DFT results

| Crystal | Symmetry | Case | Functional | Computed smallest direct gap [eV] | lab value |
|---|---|---|---|---|---|
| B-tantala | - | - | DFT (PBEsol) | 3.287 | Ta2O5 (Amm2): band gap 4.0 eV (powder, diffuse reflectance) |
| RbNaCdO2 | - | (001)-oriented film, ~7 Å thick, indexed on the ordered crystal's axes | HLE17 | 2.179 | - |
| SnTeS4 | P2/m | sheet, 4 layers | HSE06+D3 | 1.618 | - |
| Zn6S5Se(10-10) surface | P31m, trigonal | t_film = 17.2 Å | GAM | 2.640 | - |
| barium orthogermanate (Ba2GeO4) | I4/mmm, tetragonal | - | hybrid DFT (HSE06) | 4.623 | - |
| ScBiTe3 | R3m | - | rVV10 | 0.943 | - |
| Sr2HfPbO6(010) surface | P2_1/c, monoclinic | t_film = 5.9 Å | vdW-DF-C09 | 2.026 | - |
| tetragonal bismuth chloride oxide | - | nanosheet, 1L nanosheet | rev-vdW-DF2 | 3.414 | bulk BiOCl (P4/nmm): smallest direct gap 3.5 eV (298 K, optical absorption) |